* Ca3 Ga1 In2 Mg3 in P$\bar{6}$2m, hexagonal: DFT (r2SCAN) (remark: doubtful) mean density of states in a window of roughly ±0.2 eV centred on E$_F$ 0.488 states/eV per atom
* Al4 Mn1 Ni2 in R$\bar{3}$m, rhombohedral: DFT (PBEsol) mean atomic volume 13.1 Å³/atom
* antiperovskite Sc$_3$InN, -1.2% biaxial strain in the (111) plane: DFT (r2SCAN) a 4.436 Å, mass per unit volume 5.018 g/cm3, average nearest-neighbor distance 2.398 Å, minimum distance from Sc to its nearest neighbors 2.218 Å, maximum first-shell bond length around scandium 2.218 Å, ε$_{zz}$ (z normal to the (111) plane) 0.547 %; vs lab value: unstrained Sc3InN (Pm-3m): a = 4.448 Å (diffraction)
* ScCuV2O7 in C2: hybrid DFT (HSE06) computed lowest direct bandgap 2.356 eV